[DFT-PBEsol] Mg3Nb2O8 (C2/m): a-axis lattice constant = 10.44 Å, b lattice parameter = 6.086 Å, c lattice constant = 5.185 Å
[DFT (r2SCAN)] NiCu6Zn (P4/mmm), Pt_Cu (site 1 of 2), site fraction 1/24: a-axis lattice constant = 5.103 Å, c lattice constant = 3.579 Å, mean dopant-site bond length (CN = 12) = 2.584 Å, relative change in mean atomic volume = 1.280 %
[DFT-PBEsol] CdHg2Te3 (F222): a-axis lattice constant = 3.243 Å, b lattice parameter = 8.093 Å, c lattice constant = 24.41 Å, theoretical density = 9.291 g/cm³, avg. NN distance rNN = 2.954 Å, minimum atomic pair distance r_min = 2.928 Å
[hybrid DFT (HSE06)] SrCaSnPbTe4 (P2/m): a-axis lattice constant = 7.961 Å, b lattice parameter = 4.592 Å, c lattice constant = 8.004 Å, theoretical density = 5.796 g/cm³, avg. NN distance rNN = 3.227 Å, mean separation ⟨d⟩ between tin and its 6 closest neighbors = 3.201 Å
[DFT (r2SCAN)] YSc4AlN6 (P2/m), Pb_Y, site fraction 1/4: a-axis lattice constant = 5.534 Å, b lattice parameter = 3.184 Å, c lattice constant = 7.799 Å, mean dopant-site bond length (CN = 6) = 2.298 Å, relative change in mean atomic volume = -0.434 %
[DFT-PBEsol] SiBi3S6 (Cmc2_1), Sb_Si, site fraction 1/4: a-axis lattice constant = 10.94 Å, b lattice parameter = 13.74 Å, c lattice constant = 6.544 Å, mean dopant-site bond length (CN = 4) = 2.660 Å, relative change in mean atomic volume = 0.478 %
[DFT (r2SCAN)] Hg2ZnSTe2 (Cm), Sb_Te (site 2 of 4), site fraction 1/12: a-axis lattice constant = 14.71 Å, b lattice parameter = 4.357 Å, c lattice constant = 12.39 Å, mean dopant-site bond length (CN = 4) = 2.693 Å, relative change in mean atomic volume = -0.442 %
[r²SCAN+rVV10] CaMn2I6 (P-31m), S substituting for I, 1 in 18: a-axis lattice constant = 7.261 Å, c lattice constant = 6.936 Å, mean dopant-site bond length (CN = 3) = 2.499 Å, relative change in mean atomic volume = -2.074 %
[DFT (r2SCAN)] Mg2Ge (P31m): a-axis lattice constant = 7.080 Å, c lattice constant = 4.121 Å
[DFT (r2SCAN)] CdHg4Zn3Te8 (Cm): a-axis lattice constant = 7.824 Å, b lattice parameter = 4.517 Å, c lattice constant = 29.80 Å
[r²SCAN+D3(BJ)] Ta2W2S7Te (P3m1): a-axis lattice constant = 3.287 Å, c lattice constant = 25.07 Å
[DFT (r2SCAN)] TaNb2W3 (P4/mmm): a-axis lattice constant = 3.226 Å, c lattice constant = 9.683 Å, theoretical density = 15.13 g/cm³, avg. NN distance rNN = 2.793 Å, minimum atomic pair distance r_min = 2.792 Å
[r²SCAN+D3(BJ)] HfPt4Se9Te (P3m1): a-axis lattice constant = 3.746 Å, c lattice constant = 27.55 Å
[DFT-PBEsol] Ir2NiO6 (P42/mnm): a-axis lattice constant = 4.430 Å, c lattice constant = 9.247 Å, theoretical density = 9.867 g/cm³, avg. NN distance rNN = 1.915 Å, minimum atomic pair distance r_min = 1.915 Å
[DFT (r2SCAN)] Pb2Sn2STe3 (C2/m): a-axis lattice constant = 7.740 Å, b lattice parameter = 4.467 Å, c lattice constant = 14.78 Å, theoretical density = 7.039 g/cm³, avg. NN distance rNN = 3.120 Å, mean separation ⟨d⟩ between tellurium and its 6 closest neighbors = 3.201 Å
[DFT (r2SCAN)] YSc6N7 (Immm), C substituting for N (site 2 of 4), 14.3% C: a-axis lattice constant = 3.225 Å, b lattice parameter = 4.556 Å, c lattice constant = 22.91 Å, mean dopant-site bond length (CN = 6) = 2.368 Å, relative change in mean atomic volume = 1.308 %
[DFT (r2SCAN)] LaCu4AsP2 (P4/nmm): a-axis lattice constant = 5.880 Å, c lattice constant = 7.386 Å
[r²SCAN+rVV10] 6R-TaSe2 (R3m), Sn substituting for Se (site 4 of 4), 25% Sn: a-axis lattice constant = 3.388 Å, c lattice constant = 38.34 Å, mean dopant-site bond length (CN = 3) = 2.913 Å, relative change in mean atomic volume = -3.852 %
[DFT (r2SCAN)] Hf2TiNbSi8 (C222), Sc_Hf, site fraction 1/8: a-axis lattice constant = 4.935 Å, b lattice parameter = 8.458 Å, c lattice constant = 8.705 Å, mean dopant-site bond length (CN = 10) = 2.744 Å, relative change in mean atomic volume = 0.113 %
[DFT (r2SCAN)] WC-type TaN: a-axis lattice constant = 2.941 Å, c lattice constant = 2.889 Å, theoretical density = 14.96 g/cm³, avg. NN distance rNN = 2.229 Å, minimum atomic pair distance r_min = 2.229 Å [measured: a = 2.938, c = 2.883 Å (diffraction); TaN (hexagonal, P-62m): density 14.1 g/cm³ (directly measured, not X-ray density)]
[DFT (r2SCAN)] V2MoB6 (P6/mmm): a-axis lattice constant = 5.229 Å, c lattice constant = 3.079 Å
[DFT (r2SCAN)] chalcopyrite CuGaSe2, Si_Ga, 10% Si doping: a-axis lattice constant = 5.612 Å, c lattice constant = 11.14 Å, mean dopant-site bond length (CN = 4) = 2.438 Å, relative change in mean atomic volume = 0.443 %
[DFT (r2SCAN)] Mg2Zn4Se3Te3 (Cm), I substituting for Te (next to 4 Zn), 1 in 9: a-axis lattice constant = 15.73 Å, b lattice parameter = 4.289 Å, c lattice constant = 10.14 Å, mean dopant-site bond length (CN = 4) = 2.948 Å, relative change in mean atomic volume = 1.741 %
[DFT (r2SCAN)] In6NAs5 (Cm): a-axis lattice constant = 7.217 Å, b lattice parameter = 12.58 Å, c lattice constant = 7.221 Å
[DFT (r2SCAN)] HfPd3Ga2 (P-3m1), Cu_Pd (next to 7 Ga, 1 Hf and 6 Pd), site fraction 1/18: a-axis lattice constant = 4.427 Å, c lattice constant = 11.10 Å, mean dopant-site bond length (CN = 14) = 2.853 Å, relative change in mean atomic volume = -0.155 %
[DFT (r2SCAN)] HfTaCN (P3m1), B substituting for C, 1 in 9: a-axis lattice constant = 3.119 Å, c lattice constant = 5.438 Å, mean dopant-site bond length (CN = 6) = 2.249 Å, relative change in mean atomic volume = 0.632 %
[DFT-PBEsol] Li2SnO3 (Cmc2_1): a-axis lattice constant = 10.04 Å, b lattice parameter = 5.599 Å, c lattice constant = 5.089 Å, theoretical density = 4.191 g/cm³, avg. NN distance rNN = 1.942 Å, minimum atomic pair distance r_min = 1.924 Å [measured: Li2SnO3 (β, C2/c): density 4.98 g/cm³ (single crystal, X-ray density, X-ray diffraction)]
[DFT (r2SCAN)] Ag4HgGe2S7 (Cc), Mg_Ag (site 2 of 4), site fraction 1/8: a-axis lattice constant = 18.04 Å, b lattice parameter = 6.812 Å, c lattice constant = 10.45 Å, mean dopant-site bond length (CN = 4) = 2.461 Å, relative change in mean atomic volume = 0.997 %
[DFT (r2SCAN)] Sr2Ta2O7 (Cmcm), Br_O (site 4 of 5), site fraction 1/28: a-axis lattice constant = 3.954 Å, b lattice parameter = 27.67 Å, c lattice constant = 5.782 Å, mean dopant-site bond length (CN = 2) = 2.724 Å, relative change in mean atomic volume = 2.511 %
[DFT-PBEsol] PuCu2Si2 (I4/mmm), Ag_Cu, site fraction 1/10 (remark: not the ground state): a-axis lattice constant = 3.960 Å, c lattice constant = 9.951 Å, mean dopant-site bond length (CN = 4) = 2.471 Å, relative change in mean atomic volume = 1.802 %
[DFT (r2SCAN)] Ag2VAsO6 (P-1): a-axis lattice constant = 6.378 Å, b lattice parameter = 6.425 Å, c lattice constant = 7.100 Å
[DFT (r2SCAN)] NiCuSn2 (Pmma): a-axis lattice constant = 5.026 Å, b lattice parameter = 3.988 Å, c lattice constant = 7.221 Å